With HSE06, we obtain for rock-salt BaSe [Fm-3m] a computed minimum direct band gap of 3.04 eV. In experiments on it, the smallest direct gap is 3.66 eV (NaCl structure, 2 K, at X). Calculations on CrVO4-type vanadium(III) orthophosphate with r²SCAN+U yield an average volume per atom of 10.8 Å³ per atom. Measurements on it find a volume of 10.65 Å³/atom (diffraction). With r²SCAN, we obtain for SrCu$_2$Se$_2$ [P-3m1] an average volume per atom of 21.0 Å³ per atom. Calculations on Ruddlesden-Popper Sr2ZrO4 [I4/mmm] with diffusion Monte Carlo on cohesion (with LDA's fixed nodes, against r²SCAN+rVV10) yield a DMC correction to the cohesive energy of -0.15 eV per atom. Calculations on B2 FeCo with OFR2 yield an average volume per atom of 11.1 Å³ per atom. In experiments on it, the volume is 11.66 Å³/atom (diffraction). With PBEsol, harmonic, we obtain for ClF3 [Pnma] (remark: relaxed again to an a axis 10% longer than its try's) a lowest non-acoustic phonon frequency at Γ using the PBEsol functional (negative values denote imaginary modes) of -53 cm⁻¹, a highest Γ-point phonon frequency without LO-TO splitting (PBEsol) of 726 cm⁻¹, a PBEsol frequency of the softest cell-doubling mode (negative values denote imaginary modes) of -47 cm⁻¹, a GGA-PBEsol frequency of the leading phonon instability (negative, 0 if absent) of -53 cm⁻¹ and a maximum phonon frequency (PBEsol) of 766 cm⁻¹. Calculations on Bi2SeS2 [Pnma] with Slack's formula on rev-vdW-DF2's elastic constants yield a lattice thermal conductivity at 300 K from the Slack model of 1.0 W/(m K). Experimentally, it has a thermal conductivity of 0.72 W/(m K) (polycrystal, 98% dense, 295 K, less the electrons' part, laser flash). Calculations on CuGeSiP$_3$ [Cm] with r²SCAN yield an average volume per atom of 18.5 Å³ per atom. Calculations on Ca$_3$Ag$_4$Al$_5$Si$_2$ [Immm] with r²SCAN yield a total magnetic moment per atom of 0.00 μB/atom. With r²SCAN, we obtain for L21 Fe$_2$VGa a critical strain at the ideal tensile strength of 24 % and a σ$_{ideal}$ for tension along a cube edge of 14.6 GPa. Calculations on Ti$_5$Sb [C2/m] (double counting: fixed, bands: r2scan, kelvin: 600) with r²SCAN+DMFT at 600 K with a fixed double counting, paramagnetic yield a DMFT gap in the paramagnetic phase of 0.0 eV, a mass enhancement m*/m from DFT+DMFT of 1.36, a coefficient of the T-linear electronic heat capacity per formula unit in DMFT of 32.8 mJ/(mol K²), a DMFT persistent local moment of 0.43 μ_B and an instantaneous local moment from dynamical mean-field theory of 1.69 μ_B. Calculations on Mg2AlCr3S8 [R-3m] with r²SCAN yield a ρ$_{calc}$ of 3.08 g/cm^3, an energy above the convex hull of competing phases of 1 meV/atom and an atomization energy per atom of 4.22 eV per atom. Calculations on orthorhombic perovskite terbium orthoferrite with r²SCAN+U yield a modulus of rigidity (G) of 91 GPa and a modulus of elasticity of 237 GPa. Calculations on columbite-type nickel(II) metavanadate [Pbcn] with PBEsol+DMFT at 600 K, paramagnetic yield a maximum DMFT instantaneous local moment √⟨m_z²⟩ of 1.86 μ_B, a maximum single-axis long-lived local moment of the paramagnetic phase from DMFT of 1.80 μ_B and a computed energy gap of the paramagnetic state from dynamical mean-field theory of 2.41 eV. Calculations on GaPSe$_2$S$_2$ [P222] with G0W0 with the Bethe-Salpeter equation (from r²SCAN) (remark: estimated for the indirect exciton, with the direct one at 2.46 eV) yield a computed optical gap E$_{opt}$ from G_0W_0 plus the Bethe-Salpeter equation of 2.20 eV. With r²SCAN, we obtain for the (041) surface of GdPdZn2 [Cmcm] a WF of 3.48 eV. With HSE06+D3, we obtain for ScGeSe$_3$ [Cmc2$_1$] a ρ$_{calc}$ of 5.21 g/cm^3 and an energy above the convex hull of competing phases of 101 meV/atom. Calculations on CaLa$_2$GeO$_6$ [R-3] with r²SCAN+rVV10 yield a ρ$_{calc}$ of 6.23 g/cm^3, an energy above the convex hull of competing phases of 34 meV/atom and an atomization energy per atom of 6.36 eV per atom. With PBEsol, we obtain for rock-salt lanthanum monoantimonide a total magnetic moment per atom of 0.00 μB/atom. Calculations on Ba$_2$CaMgAl$_2$F$_{14}$ [C2/c] with G₀W₀@r²SCAN, before the exciton yield a one-shot GW bandgap before subtracting the exciton binding energy of 12.20 eV. With r²SCAN, we obtain for WCr$_{22}$C$_6$ [Fm-3m] a modulus of rigidity (G) of 126 GPa and a modulus of elasticity of 269 GPa. With r²SCAN, we obtain for the MnCo$_3$Ge$_2$ (10-13) surface [P-3m1] a WF of 4.56 eV. With r²SCAN, we obtain for the TiIrSi (1 1 2) surface [Pnma] a surface energy γ of 2.20 J m-2. Calculations on NiAgBi$_2$ [P-3m1] with r²SCAN+rVV10 yield a modulus of rigidity (G) of 28 GPa and a modulus of elasticity of 77 GPa.